1. K3TaNb2O9 (Amm2, orthorhombic): DFT (PBEsol) E_f -2.68 eV/atom
2. GaAlO3 (Cc, monoclinic): DFT (r2SCAN) E_f -2.60 eV/atom
3. Ti4Si3Ge (Fmmm, orthorhombic): DFT (r2SCAN) E_f -0.50 eV/atom
4. trigonal BaSi2: PET-OMAD-S (machine-learned potential) E_f -0.41 eV/atom; vs experiment: BaSi2 (Pnma): formation enthalpy -140 kJ/mol (powder, Knudsen effusion vapour pressures)
5. HfZr4N5 (Immm, orthorhombic): DFT (PBEsol) E_f -1.97 eV/atom
6. Ac4O4Br3Cl (I4mm): DFT (r2SCAN) E_f -3.40 eV/atom
7. PdNiGe2 (Pmn21): DFT (r2SCAN) E_f -0.30 eV/atom
8. NaLiNb2O6 (R3, rhombohedral): DFT (r2SCAN) E_f -2.75 eV/atom
9. Ta4W2CN5 (Pm): DFT (r2SCAN) (remark: doubtful: it includes the strain energy of another functional's geometry) E_f -0.91 eV/atom
10. BeZn2S3 (P3m1, trigonal): DFT (PBEsol) E_f -0.88 eV/atom
11. CaCo2Ge2 (I4/mmm, tetragonal): optB86b-vdW (remark: doubtful: it includes the strain energy of another functional's geometry) E_f -0.51 eV/atom
12. wurtzite MgTe (P63mc, hexagonal): DFT (PBEsol) E_f -0.82 eV/atom; vs experiment: formation enthalpy -1.08 eV/atom (powder, tabulated experimental enthalpy)
13. Fe3Co4Ni5 (Pmmm, orthorhombic): DFT (PBE) E_f -0.05 eV/atom
14. WSn2 (P6222): DFT-LDA E_f 0.41 eV/atom
15. CuInSnO4 (Imma, orthorhombic): SevenNet-0 (machine-learned potential) E_f -1.21 eV/atom
16. Ga5AlN3As3 (Pm, monoclinic): SCAN (remark: doubtful: it includes the strain energy of another functional's geometry) E_f -0.25 eV/atom
17. TiNbO4 (Cmmm, orthorhombic): DFT (PBE) (remark: doubtful: it includes the strain energy of another functional's geometry) E_f -2.75 eV/atom
18. pyrite-type PtSb2: DFT (r2SCAN) E_f -0.53 eV/atom; vs experiment: formation enthalpy -159.6 kJ/mol (powder, high-temperature direct synthesis calorimetry)
19. SnSSe (Cm), sheet, 1 layer: PBE+D3(BJ) E_f -0.37 eV/atom
20. YLuZn17 (R3m, rhombohedral): DFT (PBEsol) E_f -0.24 eV/atom
21. M'-YTaO4 (P2/c, monoclinic): DFT-LDA E_f -3.66 eV/atom; vs experiment: formation enthalpy -2067 kJ/mol (M' monoclinic, powder, 298 K, oxide melt solution calorimetry with literature oxide enthalpies)
22. ReSSe (P-3m1, trigonal): r2SCAN+rVV10 (remark: doubtful: it includes the strain energy of another functional's geometry) E_f -0.25 eV/atom
23. Sn2Si4C3Ge3 (P3m1, trigonal): DFT (PBE) E_f 0.47 eV/atom
24. BaPbTi2O6 (I4mm, tetragonal): DFT (PBEsol) E_f -2.82 eV/atom
25. Pb2HfTiO6 (I4/m, tetragonal): DFT (r2SCAN) E_f -2.63 eV/atom
26. Ge5Si2C5 (Pm, monoclinic): DFT (r2SCAN) E_f 0.46 eV/atom
27. Na3LiTa4O12 (R32, rhombohedral): DFT (PBEsol) E_f -2.73 eV/atom
28. FeSi-type PtAl: MS2 (remark: doubtful: it includes the strain energy of another functional's geometry) E_f -1.03 eV/atom; vs experiment: formation enthalpy -47.95 kcal/mol (298 K)
29. In6Te3SeS2, sheet: DFT (PBEsol) E_f -0.38 eV/atom
30. alpha-alane (AlH3): PET-MAD-S 1.6 (machine-learned potential) E_f -0.03 eV/atom; vs experiment: formation enthalpy -11.4 kJ/mol
31. HfZrTi2O8 (I-4): SevenNet-0 (machine-learned potential) E_f -3.27 eV/atom
32. alpha-GeTe (R3m): RPBE E_f -0.11 eV/atom; vs experiment: formation enthalpy -33.5 kJ/mol, or -0.174 eV/atom